formula, symmetry, system, theory, remark, result, measured
Ag10PtAu, Fmmm, -1.5% biaxial strain in the (100) plane, DFT-r2SCAN, -, lowest optical phonon at the zone centre (negative if imaginary) 45.89 cm⁻¹, -
ordered Mg0.5Cd0.5PtIn, P-4m2, -1% biaxial strain in the (001) plane, DFT-r2SCAN, -, "density of states within about 0.2 eV of the Fermi level 0.393 states/eV per atom; mean in-plane stress, positive in tension -1.130 GPa", -
2H-molybdenum(IV) telluride, -, +1% uniaxial strain along [11-20], r2SCAN+rVV10, -, lattice constant c 14.18 Å; density 7.497 g/cm³; mean distance to the nearest neighbour 2.721 Å; shortest distance from Mo to its first shell of neighbours 2.721 Å; longest distance from Mo to its first shell of neighbours 2.729 Å; mean transverse strain -0.225 %, "unstrained MoTe2 (hexagonal, P63/mmc): density 7.7 g/cm³ (298 K); unstrained MoTe2 (P63/mmc): a = 3.52, c = 13.91 Å (single crystal, 100 K, single-crystal X-ray diffraction)"
BSF, P3m1, -, DFT (LDA), doubtful: it includes the strain energy of another functional's geometry, formation energy -1.65 eV per atom, -
Hf3ZrCN3, Pm-3m, +1.6% biaxial strain in the (110) plane, DFT-HSE06, -, volume 12.1 Å³ per atom, -
ZrSHCl, R3m, +2.4% uniaxial strain along [1-100], HSE06+D3(BJ), without LO-TO splitting, highest zone-center phonon 1416 cm⁻¹, -
NaLiAgBi, F-43m, on the lattice of NaLiAgSb, DFT-PBEsol, without LO-TO splitting, highest zone-center phonon 273 cm⁻¹, -
RuPt2Al4, R-3m, +1% uniaxial strain along [0001], DFT-HSE06, -, "density of states within about 0.2 eV of the Fermi level 0.205 states/eV per atom; energy relative to the unstrained cell 1.202 meV/atom; uniaxial stress, positive in tension 2.478 GPa", -